First-principles data

SrAg$_4$PbO$_4$ (C2, monoclinic), -1.5% equibiaxial strain in (010)
functional: HSE06
calculated bandgap: 2.84 eV

BaZnNF (P4/nmm)
functional: revPBE
directional harmonic mean hole mass ⟨1/m$_h$*⟩⁻¹: 0.884 m_e

InGa4N5 (R3m), +3% shear strain between [11-20] and [1-100]
functional: PBE
mean nearest-neighbour distance: 1.976 angstrom
shortest center-to-vertex distance in the Ga coordination polyhedron: 1.939 angstrom
longest Ga bond length in the first coordination shell: 2.015 angstrom

C49 TiSi$_2$ (Cmcm, orthorhombic), uniaxially strained by +1.5% along [010], zero transverse strain
functional: LDA
N(E) within ~0.2 eV of E$_F$: 0.261 states/eV per atom

D022 TiAl$_3$
functional: PBE
average volume per atom: 15.9 A^3/atom

WNbCSi (R3m, rhombohedral)
functional: rSCAN
N(E) within ~0.2 eV of E$_F$: 0.747 states/eV per atom
average Fermi velocity: 4.031 10⁵ m/s

trigonal Re4SSeTe6 (No. 156)
functional: rev-vdW-DF2
remark: doubtful
net magnetic moment μ: 0.08 Bohr magnetons per atom

TaVO$_5$ (Pm, monoclinic), at a pressure of 5 GPa
functional: PBE
longest V bond length in the first coordination shell: 1.669 angstrom
volume strain ε$_V$: -6.025 %

TaNb$_5$C$_6$ (P$\bar{6}$, hexagonal)
functional: MACE-MPA-0 (machine-learned potential)
min. optical phonon freq. at Γ (imag. as negative): 97.64 1/cm

ordered Sn$_{0.25}$Ge$_{0.75}$Se (C2/m, monoclinic), +1% equibiaxial strain in (001)
functional: r²SCAN
longest Sn bond length in the first coordination shell: 2.964 angstrom
relative change in the (001) interplanar spacing: -0.599 %

ordered GaAs$_{0.75}$Sb$_{0.25}$ (R3m, rhombohedral), -0.8% equibiaxial strain in (0001)
functional: r²SCAN
average volume per atom: 24.0 A^3/atom

MgCAg$_3$ (Pm$\bar{3}$m, cubic)
functional: MACE-MPA-0 (machine-learned potential)
average volume per atom: 16.8 A^3/atom

HfZrTiSiO$_8$ (P2, monoclinic), +2% equibiaxial strain in (100)
functional: r²SCAN
remark: doubtful
electron effective mass: 1.25 m_e

MnCoNi6 (P4/mmm)
functional: PBEsol
average volume per atom: 10.6 A^3/atom

Ni$_3$In$_2$Bi$_2$ (C2/m, monoclinic), +1.2% equibiaxial strain in (010)
functional: PBEsol
N(E) within ~0.2 eV of E$_F$: 0.484 states/eV per atom
elastic strain energy: 1.405 meV per atom
average in-plane stress (tensile positive): 1.013 GPa

In6TeS5, sheet, +1.5% uniaxial strain along a shortest lattice vector
functional: PBEsol
electron effective mass: 0.22 m_e

ordered Cd$_{0.5}$Zn$_{0.5}$S$_{0.75}$Se$_{0.25}$ (P3m1, trigonal)
functional: HSE06@PBE
calculated bandgap: 1.72 eV

ordered Mo$_{0.25}$W$_{0.75}$ (Fm$\bar{3}$m, cubic)
functional: PBEsol
remark: doubtful: the k-mesh, or the interpolation on it, may be too coarse
N(E) within ~0.2 eV of E$_F$: 0.512 states/eV per atom
average Fermi velocity: 5.299 10⁵ m/s

MnPS3 (C2/m), +1.6% biaxial strain in the (001) plane
functional: rev-vdW-DF2
unit cell dimension a: 6.089 angstrom
unit-cell edge length b: 10.56 angstrom
c-axis length: 6.667 angstrom
density: 2.958 g/cm3
mean nearest-neighbour distance: 2.160 angstrom
shortest center-to-vertex distance in the P coordination polyhedron: 2.052 angstrom
lab value: MnPS3 (C2/m): a = 6.083, b = 10.534, c = 6.801 Å (powder XRD refinement, on the paper's own axes)

In4Te3 (R-3m)
functional: rVV10
formation energy from the elements: -0.27 eV per atom
lab value: In4Te3 (Pnnm): formation enthalpy = -235.5 kJ/mol (powder, 298.15 K, bomb calorimetry of the reaction with Te to InTe)

ordered BaHf$_{0.5}$Zr$_{0.5}$O$_3$ (P4/mmm, tetragonal), at a pressure of 6 GPa
functional: PBE0@PBE
calculated minimum direct energy gap: 6.114 eV

rhombohedral WS$_2$, ε_[0001] = +2%, uniaxial
functional: PBE+D3(BJ)
mean strain normal to the load axis: -0.083 %

ordered Mg$_{0.2}$Zn$_{0.8}$O (C2/m, monoclinic), ε_[001] = +1.5%, uniaxial
functional: PBEsol
elastic strain energy: 1.635 meV per atom
uniaxial normal stress (compression negative): 3.656 GPa

ScCuOS (Pmm2, orthorhombic)
functional: PBE
min. optical phonon freq. at Γ (imag. as negative): 88.21 1/cm